First-principles data

| Compound | Space group | Case | Method | Remark | Result | expt. |
|---|---|---|---|---|---|---|
| Ti2VCN2 | No. 107 | neutral vanadium vacancy defect, 30-atom host supercell, chemical potentials taken from the elemental phases | LDA | doubtful: it includes the strain energy of another functional's geometry | formation energy 2.9 eV | - |
| ZrSnS2Se2 | Cc | Al substituting for Sn, 1 in 4 | r2SCAN | - | substitution energy -0.7 eV | - |
| NiAs-type TiS | - | Sc incorporated on the Ti sublattice, on 1 of 18 sublattice sites | HSE06 | - | substitution energy -0.5 eV | - |
| Mo2S3Se | No. 26 | - | HSE06+D3(BJ) | - | calculated widest gap near the Fermi level 1.355 eV; calculated gap between filled and empty levels 1.355 eV | Mo2S3Se (alloy, P63/mmc): optical gap 1.79 eV (1 layer, photoluminescence) |
| Sc5GeSe5 | No. 12 | (1 0 0) face, d_slab = 17.1 Å | HSE06 | - | work function 3.6 eV | - |
| Nb7Mo | I4/mmm | - | PBEsol | - | calculated band gap 0.0 eV | - |
| LaYGe3 | No. 15 | Sr incorporated on the Y sublattice, on 1 of 6 sublattice sites | r2SCAN | - | density of states within about 0.4 eV of the Fermi level 0.481 states/eV per atom | - |
| Hf2TaS4Se2 | No. 156 | - | OFR2 | - | density of states within about 0.4 eV of the Fermi level 0.272 states/eV per atom | - |
| Co9B2Si4 | No. 121 | - | PBEsol | - | density of states within about 0.4 eV of the Fermi level 0.842 states/eV per atom; spin polarisation near the Fermi level -10.89 %; largest spin moment on one atom 0.287 μB | - |
| La2PtAs2 | No. 194 | - | HSE06 | - | density of states within about 0.2 eV of the Fermi level 0.105 states/eV per atom | - |
| cubic La2O3 | No. 206 | Mo incorporated on the La sublattice (site 1 of 2), on 1 of 16 sublattice sites | PBEsol+DMFT | - | largest lasting moment of a d shell in the paramagnet 2.811 μB; largest instantaneous moment of a d shell 2.970 μB | - |
| Ca4PtAu | No. 123 | (1 0 1) face, d_slab = 16.2 Å | r²SCAN+D3(BJ) | - | work function 2.7 eV | - |